Calculated properties

Sc3Ga2AlN6 in Cm
functional: HSEsol
theoretical VBM–CBM gap: 3.29 eV

rhombohedral BiFeO3 in R3c, +1% uniaxial strain along [0001]
functional: GGA-PBEsol
theoretical VBM–CBM gap: 0.86 eV

monoclinic Ga₂NP in Pm, under biaxial strain of +2% in the (100) plane, other dimensions fixed
functional: GGA-PBEsol
theoretical VBM–CBM gap: 0.00 eV

β-indium monoselenide, at a pressure of 2 GPa
functional: GW (G0W0 from PBEsol)
theoretical VBM–CBM gap: 1.07 eV
measured: InSe (P63/mmc) at ambient pressure: band gap = 1.27 eV (300 K, optical absorption)

tetragonal ZrTiO₄ (zirconium titanate) in P4̄m2
functional: GGA-PBE
theoretical VBM–CBM gap: 2.41 eV
measured: ZrTiO4 (alloy, Pbcn): band gap = 3.65 eV (diffuse reflectance at room temperature)

In7Ga in Cmmm, +1.5% uniaxial strain along [100]
functional: GGA-PBEsol
theoretical VBM–CBM gap: 0.00 eV

hexagonal NiAl (nickel monoaluminide) in P6₃/mmc
functional: GGA-PBEsol
theoretical VBM–CBM gap: 0.00 eV
measured: NiAl (CsCl structure, Pm-3m): band gap = 0 eV (metallic, no gap)

rhombohedral B₅P₃As₂ in R3m
functional: SCAN
theoretical VBM–CBM gap: 1.24 eV

orthorhombic In-Pt-Zn compound InPtZn in Imma, uniaxial strain ∥ [001]: +1.2%
functional: LDA (VWN)
theoretical VBM–CBM gap: 0.00 eV

monoclinic ZrGeSi₂O₈ in C2
functional: GGA-PBE
theoretical VBM–CBM gap: 4.47 eV

cubic perovskite strontium stannate, uniaxial strain ∥ [001]: -1%
functional: GGA-PBE
theoretical VBM–CBM gap: 1.02 eV
measured: unstrained SrSnO3 (Pnma): band gap = 3.93 eV

tetragonal SrCl₂ (strontium chloride) in I4₁/amd
functional: HSE
theoretical VBM–CBM gap: 6.92 eV
measured: SrCl2 (Fm-3m): band gap = 7.5 eV (Cl K and L2)